{"compound": "rhombohedral Al₇Nb₆", "space_group": "No. 166", "method": "HSE03", "density of states within about 0.4 eV of the Fermi level [states/eV per atom]": 0.514}
{"compound": "orthorhombic InZr₃N", "space_group": "No. 63", "system": "P(N), on 1 of 6 sublattice sites", "method": "HSE06", "density of states within about 0.4 eV of the Fermi level [states/eV per atom]": 0.420}
{"compound": "tetragonal ZnCd₂Mg₃Te₆", "space_group": "No. 115", "system": "Bi(Te) (site 2 of 3), on 1 of 24 sublattice sites", "method": "SCAN+rVV10", "remark": "doubtful", "net spin moment of the cell [μB]": 1, "largest spin moment on one atom [μB]": 0.249}
{"compound": "monoclinic divanadium pentoxide", "space_group": "No. 14", "method": "sX-LDA", "computed smallest direct gap [eV]": 3.528, "expt.": "V2O5 (Pmmn): smallest direct gap 2.3 eV (powder, diffuse reflectance)"}
{"compound": "PbSbO2I", "space_group": "Cmcm", "system": "(100) surface, 8.6 Å film", "method": "HISS", "computed smallest direct gap [eV]": 2.587, "expt.": "bulk PbSbO2I (alloy, I4/mmm): band gap 2.48 eV (UV/Vis diffuse reflectance)"}
{"compound": "tetragonal copper aluminium ditelluride", "space_group": "No. 122", "system": "Ru(Cu), on 1 of 8 sublattice sites", "method": "SevenNet-0 (machine-learned potential)", "substitution energy [eV]": 1.29}
{"compound": "monoclinic ordered MoSe₁.₆Te₀.₄", "space_group": "No. 8", "system": "sheet, 2 ML", "method": "HSE06", "electron affinity [eV]": 3.69}
{"compound": "orthorhombic Cu₃PtLa₄", "space_group": "No. 25", "method": "r²SCAN+rVV10", "computed band gap [eV]": 0.00}
{"compound": "tetragonal CdAgCsTe₂", "space_group": "No. 119", "method": "PET-OMAD-S (machine-learned potential)", "remark": "without LO-TO splitting", "top optical phonon [cm⁻¹]": 142}
{"compound": "triclinic BiK₃O₄", "space_group": "No. 2", "system": "(110) surface, 7.6 Å slab", "method": "r²SCAN", "remark": "doubtful: it includes the strain energy of another functional's geometry", "surface energy [J/m²]": 0.45}
{"compound": "L10 NiFe", "space_group": "P4/mmm", "system": "Re substituting for Ni, 6.25% Re", "method": "r²SCAN", "remark": "doubtful", "density of states within about 0.4 eV of the Fermi level [states/eV per atom]": 0.657, "spin polarisation near the Fermi level [%]": -46.30, "net spin moment of the cell [μB]": 53.56, "largest spin moment on one atom [μB]": 2.940}
{"compound": "tetragonal indium monobismuthide", "space_group": "No. 129", "system": "Mg(In), on 1 of 16 sublattice sites", "method": "HSE06", "remark": "doubtful: it includes the strain energy of another functional's geometry", "substitution energy [eV]": -0.30}
{"compound": "tetragonal Ga₂CuRh₂MnTi₂", "space_group": "No. 115", "system": "neutral Rh(Cu), pure-element reservoirs, 32-atom supercell", "method": "HSE06", "remark": "doubtful: it includes the strain energy of another functional's geometry", "defect formation energy [eV]": -1.71}
{"compound": "AgAuAl2O4", "space_group": "P-6m2", "system": "(11-20) surface, 7.2 Å film", "method": "PBEsol", "ionization potential [eV]": 4.38}
{"compound": "trigonal ZrHfCS", "space_group": "No. 164", "system": "neutral V(Hf), pure-element reservoirs, 32-atom supercell", "method": "r²SCAN", "defect formation energy [eV]": 4.10}
{"compound": "monoclinic AlGa₆Sb₇", "space_group": "No. 8", "system": "Ge(Ga) (site 2 of 6), on 1 of 18 sublattice sites", "method": "LDA", "remark": "doubtful: it includes the strain energy of another functional's geometry", "substitution energy [eV]": 0.94}
{"compound": "orthorhombic Fe₂ScCP", "space_group": "No. 63", "system": "Zr(Sc), on 1 of 6 sublattice sites", "method": "PBEsol+DMFT", "largest lasting moment of a d shell in the paramagnet [μB]": 0.192, "largest instantaneous moment of a d shell [μB]": 1.688}
{"compound": "rhombohedral AlCuAg₂Sc₄", "space_group": "No. 166", "system": "(112̄0) surface, 11.8 Å slab", "method": "r²SCAN+D3(BJ)-ATM", "density of states within about 0.2 eV of the Fermi level [states/eV per atom]": 0.856}
{"compound": "cubic Nb₃S", "space_group": "No. 223", "method": "LDA", "computed band gap [eV]": 0.00}
{"compound": "RbK2SbBr6", "space_group": "R3", "method": "r²SCAN", "computed widest gap near the Fermi level [eV]": 3.446, "computed gap between filled and empty levels [eV]": 3.446}
{"compound": "orthorhombic AuRbS₂", "space_group": "No. 63", "system": "(100) surface, 5.7 Å slab", "method": "HSE06", "electron affinity [eV]": 2.52}
{"compound": "WC-type zirconium monotelluride", "system": "Sr(Zr), on 1 of 18 sublattice sites", "method": "r²SCAN", "substitution energy [eV]": 0.44}
{"compound": "orthorhombic In₃Al₃P₂As₃Sb", "space_group": "No. 25", "method": "PBEsol", "mean electron mass [electron masses]": 0.08}
{"compound": "InGa3TeSe3", "space_group": "P1", "system": "neutral Ga vacancy (site 5 of 6), 32-atom cell, from the pure elements", "method": "PET-MAD-S 1.6 (machine-learned potential)", "remark": "doubtful: it includes the strain energy of another functional's geometry", "defect formation energy [eV]": 2.22}